DFT results

Sc4ZrC2N3 (R-3m) was studied in r2SCAN meta-GGA, where its compression modulus equals 203 GPa.
Os11IrSi12 (P3) was studied in r2SCAN meta-GGA, where its formation energy equals -0.37 eV/atom.
orthorhombic ReAsS (Pmn2_1) was studied in r²SCAN+rVV10, where its magnetic moment per atom equals 0.00 μB/atom.
In4Ta4MoSe10 (P-3m1) was studied in rev-vdW-DF2, where its cell volume per atom equals 23.3 Å3/atom.
Within DFT (PBEsol), hexagonal YbTc2 (P6_3/mmc) is found to have a magnetic moment per atom of 0.00 μB/atom.
When LaCuO2 (delafossite, R-3m) is measured, the bulk modulus is 154 GPa (powder, 298 K, 3rd-order Birch-Murnaghan fit, high-pressure XRD). Within r²SCAN+U, cubic LaCuO2 (Pa-3) is found to have a compression modulus of 96 GPa.
Within r²SCAN+rVV10, triclinic CNOF5 (P1) is found to have a formation energy of -1.45 eV/atom.
Within AMSET without the carriers' screening of phonons (r²SCAN's bands fitted to HSE06's, with spin-orbit coupling), SrPb3Se4 (Pm-3m) (temperature: 900, bands: hse06, carriers: electrons, doping: 19) is found to have an n-type carrier mobility at 900 K computed with AMSET of 73 cm²/(V s), an AMSET electron mobility along the second-best axis at 900 K of 73 cm²/(V s), a fraction of electron scattering due to polar phonons in the pure crystal at 900 K of 99 %, a Fröhlich scattering rate for electrons in the pristine material at 900 K of 167.3 per ps, an electron mobility at n = 10¹⁹ cm⁻³ and 900 K (AMSET) of 67 cm²/(V s) and an AMSET n-type conductivity at 900 K for n = 10¹⁹ cm⁻³ of 114 S/cm.
tetragonal Pt2Ag4Ga (I4/mmm) was studied in r2SCAN meta-GGA, where its theoretical VBM–CBM gap equals 0.00 eV.
Within PBEsol, Reuss's bound at 300 K, hexagonal WRu3 (P6_3/mmc) is found to have a B_R (300 K, PBEsol) of 330.0 GPa.
Within DD-r²SCANH, ScAlO3 (C2/m) is found to have a bandgap difference (lowest direct − fundamental, DD-r2SCANH) of 0.26 eV.
monoclinic MgInAlS4 (P2/m) (bands: hse06, direction: fastest, kelvin: 300, field: 100, length: 50) was studied in ensemble Monte Carlo (on r²SCAN's valleys corrected by HSE06), where its MC-simulated electron mobility μ_n along the applied field equals 220 cm²/(V s).
cubic Ag3TaSe4 (P-43m) (temperature: 300) was studied in derived from AMSET without the carriers' screening of phonons (r²SCAN's bands fitted to HSE06's, with spin-orbit coupling), and from the phonons' Boltzmann equation (r²SCAN+rVV10), where its maximum n-type thermoelectric figure of merit at 900 K (κ_L scaled from 300 K) equals 1.73.
In the lab, MoN (P63mc) shows a volume of 10.01 Å³/atom (diffraction). MoN (P-6m2) was studied in r2SCAN meta-GGA, where its cell volume per atom equals 10.0 Å3/atom.
cubic Sr4Bi3 (I-43d) was studied in r²SCAN, intrinsic part, bands filled at 300 K, where its r²SCAN intrinsic SHC for a spin current polarized along its flow direction equals 0 ħ/e S/cm and its intrinsic spin Hall conductivity calculated with r²SCAN equals 338 ħ/e S/cm.
Within r²SCANh, orthorhombic SrCN2 (Pnnm) (remark: without LO-TO splitting) is found to have a highest-frequency Γ mode without LO–TO splitting of 2095 cm⁻¹.
Within r²SCAN+rVV10, rhombohedral PdS2 (R-3m) is found to have a magnetic moment per atom of 0.00 μB/atom.
hexagonal TiO (P-62m) was studied in Meep, on r²SCAN+U, where its extinction ratio of the wire grid at 365 nm equals 25.6 dB and its 365 nm transmittance as a wire-grid polarizer equals 66 %.
cubic K2Sn2O3 (wavelength: 580, thickness: 600, diameter: 10, bias: 0.5, gap: G0W0, bands: semilocal) was studied in G₀W₀@r²SCAN, with r²SCAN's spin-orbit correction, where its theoretical bandgap of the photodiode absorber equals 2.37 eV.
rhombohedral Fe5AlS8 (R-3m) was studied in r2SCAN meta-GGA, where its cell volume per atom equals 17.5 Å3/atom.
tetragonal Ag2ZnGeTe4 (I-4) (temperature: 300, bands: hse06, doping: 19) was studied in Boltzmann transport at a constant relaxation time (r²SCAN's bands fitted to HSE06's, with spin-orbit coupling), where its n-type Seebeck coefficient S (10¹⁹ cm⁻³, 300 K, CRTA) equals -224 μV K⁻¹, its conductivity mass of electrons (n = 10¹⁹ cm⁻³, T = 300 K) equals 0.30 m0, its N_v*K* (n-type, 10¹⁹ cm⁻³, 300 K) equals 2.5, its (S²σ)_max for electron doping (CRTA, τ = 10 fs, T = 300 K) equals 5.7 μW/(cm K²), its n-type PF_max (best axis, 300 K, τ = 10 fs) equals 6.3 μW/(cm K²) and its ratio of the maximum n-type power factor along the best axis to the worst-axis power factor at the same carrier concentration and 300 K equals 1.4.
trigonal Nb4C3S2 (P-3m1) (gap: HSE06, wavelength: 248, period: 100, width: 30, height: 150) was studied in r²SCAN+rVV10, with independent particles, where its n (film, λ = 248 nm) equals 2.94 and its optical constant k of the film at 248 nm equals 2.07.
In3S2 (C2/m) was studied in r2SCAN meta-GGA, where its static k value equals 21.5.
Within r2SCAN meta-GGA, tetragonal Ru4AlGe3 (P4/mmm) is found to have a theoretical VBM–CBM gap of 0.00 eV.